Calculated properties

* GaAl3N4 (Cm): r²SCAN r2SCAN phonon thermal conductivity in the a direction at room temperature from Boltzmann transport theory 126.47 W/mK, component of the lattice thermal conductivity tensor along b at room temperature (DFT-r2SCAN, BTE) 172.89 W/mK, c-axis κ_lat at room temperature from first-principles Boltzmann transport (r²SCAN) 140.40 W/mK, MFP below which phonons contribute 50% of κ_lat at room temperature (r²SCAN, BTE) 568.9 nm, mean κ_lat at room temperature with no phonon–isotope scattering (r2SCAN phonon BTE) 150.81 W/mK, four-phonon scattering fraction for heat-carrying modes at room temperature from the Boltzmann transport equation with r2SCAN 2.0 %
* Th₃C₂O (Immm): anisotropic Eliashberg theory in r2SCAN Tc within anisotropic Migdal-Eliashberg theory at the r2SCAN level 3.8 K
* alpha-La₂S₃: r2SCAN+rVV10 theoretical density 4.98 g/cc, energy relative to the most stable decomposition products -77 meV atom⁻¹, atomisation energy per atom 6.08 eV/atom; vs observed: density 5 g/cm³ (orthorhombic); La2S3 (phase not stated): cohesive energy 6.04 eV per atom (heats of formation)
* titanium molybdenum boride TiMoB₂ (Amm2): anisotropic Eliashberg theory in r2SCAN superconducting transition temperature from anisotropic Eliashberg theory in r2SCAN, including any correction for spin-orbit coupling 0.0 K
* Na-Hg-In compound Na₄HgIn₃ (P4̄m2): r²SCAN magnetic moment per atom 0.00 μ_B/atom
* cadmium zinc sulfide CdZn₂S₃ (Cc): r²SCAN bulk elastic modulus 72 GPa
* CN (Pnnm): HSE06 formation energy per atom 0.38 eV/atom
* hafnium gallium nitride Hf₃GaN (Cmcm), (001) slab: r²SCAN surface energy σ 2.20 J/m²
* lanthanum iridium oxide La₂IrO₆ (P2₁/c), (102̄) slab: r²SCAN VBM depth below vacuum 6.06 eV
* Hg₃TeS₂ (Fdd2): Boltzmann equation in r2SCAN+rVV10 average relative linewidth ⟨Γ/ω⟩ at room temperature from the r2SCAN phonon Boltzmann equation 19.05 %
* lanthanum tin oxide La₂Sn₂O₇ (Fd3̄m), (110) slab: r²SCAN VBM depth below vacuum 5.73 eV
* Fe-Ti-Ga compound Fe₂TiGa (Fm3̄m): r²SCAN mean atomic volume 13.2 Å³/atom; vs observed: volume 12.54 Å³/atom (diffraction)
* ScSbS3 (Pnma), (001) surface: r2SCAN+rVV10 VBM depth below vacuum 6.06 eV
* corundum-type Nb₂Mg₄O₉: Boltzmann equation in r2SCAN coherence fraction κC/(κP + κC) at room temperature from r2SCAN BTE calculations 8.00 %, lattice thermal conductivity anisotropy ratio κ_max/κ_min at room temperature (BTE, r2SCAN) 1.08, smallest principal value of the lattice thermal conductivity tensor at room temperature from the Boltzmann transport equation with r²SCAN 7.43 W/mK, average relative linewidth ⟨Γ/ω⟩ at room temperature from the r2SCAN phonon Boltzmann equation 1.80 %, κl,avg (300 K, phonon BTE, r2SCAN) 7.61 W/mK, r²SCAN κl,avg at room temperature and grain size d = 20 nm 2.99 W/mK
* Cu2CdIn2Se5 (C2221): HSE06 formation energy per atom -0.62 eV/atom
* Y₂SiS (I4₁/amd), temperature: 300: Boltzmann equation in the hybrid HSE06 (remark: without scattering by electrons; metallic, and in good metals electrons carry most of the heat; the lattice part leaves out scattering by electrons, so may be too high) average lattice thermal conductivity at room temperature from the Boltzmann transport equation (HSE06) 14.42 W/mK, min. principal κL (300 K, BTE, HSE06) 11.47 W/mK, max/min LTC anisotropy at room temperature (DFT-HSE06 + BTE) 1.39